First-principles data

LDA predicts that a 2D sheet of LiVI<sub>4</sub> (remark: not the ground state) has a magnetic moment per atom of 0.00 μB per atom.
r2SCAN+rVV10 gives AlB<sub>2</sub>N<sub>3</sub> (Fmm2) a calculated energy gap of 3.38 eV.
MS2 predicts that GeSn<sub>4</sub>C (Cm) has a N(E) within ~0.2 eV of E<sub>F</sub> of 0.136 states/eV per atom.
PET-OMat-S (machine-learned potential) gives hcp Nb (P6<sub>3</sub>/mmc) a relative energy E<sub>rel</sub> (reference: P6/mmm structure) of 68.27 meV/atom.
LDA predicts that Zr<sub>3</sub>Fe<sub>6</sub>Sn<sub>2</sub>C (P-3m1) has a N(E) within ~0.4 eV of E<sub>F</sub> of 0.742 states/eV per atom.
PBE+D3(BJ) predicts that Ta<sub>2</sub>PdS<sub>6</sub> (C2/m) (uniaxially strained by -1.5% along [010]) has a lattice parameter a of 11.63 angstrom, a b-axis lattice constant of 3.197 angstrom, a unit-cell edge length c of 9.863 angstrom, a density ρ of 6.594 g/cm³, a ⟨d<sub>NN</sub>⟩ of 2.398 angstrom and a shortest Ta nearest-neighbour distance of 2.463 angstrom. When Ta2PdS6 (C2/m) is measured, a = 11.787, b = 3.272, c = 9.971 Å (diffraction, on the paper's own axes).
r2SCAN gives CoAl2 (P-3m1) a N(E) within ~0.2 eV of E<sub>F</sub> of 0.451 states/eV per atom, an average band velocity magnitude at E<sub>F</sub> of 5.284 10⁵ m/s, an electron spin polarization in an energy window around E<sub>F</sub> of -26.69 % and a maximum site-projected spin moment of 1.074 μ_B.
LDA predicts that NbWMoSi<sub>6</sub> (Fmm2) has a N(E) within ~0.2 eV of E<sub>F</sub> of 0.285 states/eV per atom.
optB88-vdW gives TaWCN (Pmm2) (biaxially strained by +1% in the (001) plane) a N(E) within ~0.2 eV of E<sub>F</sub> of 0.071 states/eV per atom.
PBE predicts that Mg<sub>2</sub>HfGeO<sub>6</sub> (R3) (remark: doubtful) has a directional harmonic mean hole mass ⟨1/m<sub>h</sub>*⟩⁻¹ of 4.393 m_0.
PBEsol predicts that RbKS<sub>3</sub> (Cmc2<sub>1</sub>) (uniaxially strained by -3% along [001]) has a calculated energy gap of 1.33 eV.
GW (G0W0@PBE) gives TiPtSi (F-43m) a calculated E<sub>g</sub>^dir of 2.400 eV.
PBEsol gives 2H-CuInO<sub>2</sub> (P6<sub>3</sub>/mmc) a calculated energy gap of 0.35 eV.
SevenNet-0 (machine-learned potential) gives Fe2NiNO (I4mm) (-1.6% biaxial strain in the (100) plane) a cell volume per atom of 9.5 Å3/atom.
GFN1-xTB (tight binding) gives AlB<sub>5</sub>P<sub>6</sub> (Cm) (uniaxially strained by +1.6% along [100]) a cell volume per atom of 13.6 Å3/atom.
PBEsol gives KLiH2O2 (Pm) a mean distance d<sub>avg</sub> of the 14 nearest atoms from the K site of 2.865 angstrom.
LDA predicts that EuRu<sub>4</sub>P<sub>12</sub> (Im-3) has a maximum site-projected spin moment of 6.564 μ_B.
rigid-ion Morse (force field) gives α-quartz GeO<sub>2</sub> (P3<sub>2</sub>21) a cell volume per atom of 16.6 Å3/atom. In the lab, it shows a volume of 13.54 Å³/atom (298 K, diffraction).
r2SCAN+rVV10 gives Sc<sub>2</sub>GaAlN<sub>4</sub> (Cm) ((001) biaxial strain, ε<sub>∥</sub> = -4.5%, ε<sub>⊥</sub> = 0) a calculated E<sub>g</sub>^dir of 1.980 eV.
PBEsol gives MnCu<sub>7</sub>As<sub>4</sub> (Amm2) (at the lattice parameters of MnCu<sub>7</sub>Sb<sub>4</sub>) a magnetic moment per atom of 0.28 μB per atom.
r2SCAN predicts that PdNi (P-3m1) (-3% biaxial strain in the (0001) plane, other dimensions held) has a N(E) within ~0.2 eV of E<sub>F</sub> of 1.550 states/eV per atom, an average band velocity magnitude at E<sub>F</sub> of 2.577 10⁵ m/s, an electron spin polarization in an energy window around E<sub>F</sub> of -75.52 % and a maximum site-projected spin moment of 0.875 μ_B.
PBEsol gives NbTi3O8 (Immm) a cell volume per atom of 10.7 Å3/atom.
r2SCAN gives HfTaAlC (P-6m2) (remark: doubtful) a configurational energy relative to the ordered P-3m1 structure containing 0% unlike pairs of -25.81 meV/atom.
PBEsol gives In<sub>2</sub>AlN<sub>3</sub> (P-3m1) a directional harmonic mean hole mass ⟨1/m<sub>h</sub>*⟩⁻¹ of 0.636 m_0.
MACE-MPA-0+D3(BJ) (machine-learned potential) gives Mg<sub>2</sub>STe (P3m1) (biaxially strained by -2% in the (11-20) plane) a cell volume per atom of 27.0 Å3/atom.
r2SCAN predicts that a 2D sheet of Sc<sub>2</sub>Te<sub>3</sub> (uniaxial ε = +2% along the shortest lattice translation) (remark: without LO-TO splitting) has an ω<sub>max</sub>(Γ) of 248 cm⁻¹.
PBE+D3(BJ) predicts that InAlN<sub>2</sub> (P3m1) (uniaxially strained by +3% along [0001]) has a cell volume per atom of 13.2 Å3/atom.
revTPSS gives Ti<sub>2</sub>NbN<sub>3</sub> (P-3m1) (biaxially strained by -1.5% in the (0001) plane) a N(E) within ~0.2 eV of E<sub>F</sub> of 0.440 states/eV per atom.
LDA gives Ru3Co2Ni (P4/mmm) (remark: doubtful: it includes the strain energy of another functional's geometry) a heat of formation of 0.37 eV per atom.
PET-OMAD-S (machine-learned potential) predicts that Heusler LiPd2Ge (Fm-3m) has a cell volume per atom of 13.4 Å3/atom.
CHGNet 0.3.0 (machine-learned potential) predicts that Ruddlesden-Popper Ba<sub>2</sub>ZrO<sub>4</sub> (I4/mmm) has an arithmetic mean of the Voigt and Reuss shear moduli of 44.22 GPa, a Young's modulus (Voigt–Reuss–Hill average) of 115.6 GPa, an elastic modulus C<sub>11</sub> of 192.5 GPa, an elastic modulus C<sub>12</sub> of 52.09 GPa, an elastic modulus C<sub>13</sub> of 63.78 GPa and an elastic modulus C<sub>33</sub> of 157.8 GPa.
r2SCAN predicts that Sc<sub>6</sub>InN<sub>7</sub> (R-3m) (uniaxially strained by +2.25% along [11-20]) has a calculated E<sub>g</sub>^dir of 1.594 eV.